Calculated properties

bulk Janus 3R-MoSSe, 2D form, layer count 4
functional: LDA+SOC
remark: doubtful
valence band maximum below the vacuum level: 3.94 eV

KLaTi₂O₆ (Amm2, #38), F replacing O (site 2 of 3), 8.33% F doping
functional: PBE0
theoretical width of the largest electronic gap close to E_F: 3.448 eV
theoretical gap between the highest occupied and lowest unoccupied levels: 0.000 eV

ordered In₃Te₃.₇₅Se₀.₂₅ (R3m, #160)
functional: rVV10
DOS near E_F (about ±0.4 eV): 0.321 states/eV per atom

Fe6SSe5 (Pm), sheet, 1 layer
functional: rev-vdW-DF2
remark: doubtful
formation enthalpy: -0.26 eV/atom

LaYTa₂O₈ (P2, #3)
functional: DFT-LDA
alloy formation enthalpy from the P2/c parent compounds YTaO₄ and LaTaO₄: 13.24 meV/atom
m_h* (harmonic average over directions): 1.957 m₀

ordered W₀.₅Mo₀.₅S₀.₂₅Te₁.₇₅ (Pm, #6), 2D form, layer count 2
functional: PBE+D3(BJ)
remark: doubtful
work function Φ: 4.41 eV

P-gold(I) bromide, 2D form, layer count 5
functional: DFT-LDA
electron affinity χ: 4.13 eV

LaCo₃Ni₂ (Cmmm, #65)
functional: MACE-MPA-0 (machine-learned potential)
average volume per atom: 14.5 A^3/atom

Sb4Se3Te3 (Pm), neutral Te vacancy (site 1 of 6), 40-atom cell
functional: PBE+D3(BJ)
theoretical width of the largest electronic gap close to E_F: 0.310 eV
theoretical gap between the highest occupied and lowest unoccupied levels: 0.310 eV
expt.: undoped Sb2Se1.5Te1.5 (alloy): optical gap 0.09 eV (optical properties)

thortveitite-type cadmium pyroarsenate, (110) facet, 10.9 Å thick film
functional: HSE06@PBE
theoretical VBM–CBM gap: 3.64 eV

ZrTa₄C₅ (R3̄m, #166), neutral C-site vacancy (site 2 of 3), 40-atom supercell, referenced to the pure elements
functional: r2SCAN+SOC
remark: doubtful: it includes the strain energy of another functional's geometry
E_f: 1.34 eV

α-germanium nitride, neutral N self-interstitial, 28-atom simulation cell, Ge-rich chemical potentials
functional: PET-OMat-S (machine-learned potential)
E_f: 4.28 eV

LaGeSi (I4̄m2, #119), (100) facet, 4.3 Å thick film
functional: r²SCAN
remark: doubtful: it includes the strain energy of another functional's geometry
surface energy σ: 0.96 J m-2

L12 PtNi3 (Pm-3m), (111) surface, 6.3 Å film
functional: DFT-LDA
remark: doubtful: it includes the strain energy of another functional's geometry
surface energy σ: 2.33 J m-2

Ac₃In (P6₃/mmc, #194), neutral Ac-site vacancy, 24-atom simulation cell, Ac-rich chemical potentials
functional: r2SCAN+D3(BJ)
E_f: 1.00 eV

HgZrS₃ (R3̄c, #167)
functional: MACE-MPA-0 (machine-learned potential)
lowest ω_opt(Γ) (< 0 if imaginary): -37.10 cm⁻¹

Ga2AlAs3 (Imm2), (010) surface, 6.0 Å film
functional: r²SCAN
valence band maximum below the vacuum level: 5.50 eV

A7 antimony, (112̄0) facet, 8.8 Å thick film
functional: PBE+D4
remark: doubtful: it includes the strain energy of another functional's geometry
surface energy σ: 0.61 J m-2

hcp titanium
functional: GGA-PBE
average volume per atom: 17.3 A^3/atom
expt.: volume 17.66 Å³/atom (diffraction)

Rb₂N₂O₃SeS₂ (Pm, #6)
functional: GGA-PBEsol
remark: doubtful
m_h* (harmonic average over directions): 2.725 m₀

Zr2TiC3 (Immm), (001) surface, 4.9 Å film
functional: GGA-PBEsol
work function Φ: 3.39 eV

Ru₅Cu₂Al₇ (P4/mmm, #123), Ge replacing Al (site 2 of 4), 7.14% Ge doping
functional: GGA-PBEsol
lattice parameter a: 3.027 Å
length of lattice vector c: 20.08 Å
average nearest-neighbor distance at the 14-coordinate dopant site: 2.737 Å
change in cell volume per atom: 0.232 %

Ge₂SiN₄ (P2₁/m, #11), (010) facet, 4.5 Å thick film
functional: PET-MAD-S 1.6 (machine-learned potential)
surface energy σ: 2.57 J m-2

zinc-blende aluminum arsenide (F4̄3m, #216), neutral Al-site vacancy, 54-atom simulation cell, As-rich chemical potentials
functional: GGA-PBE
E_f: 2.85 eV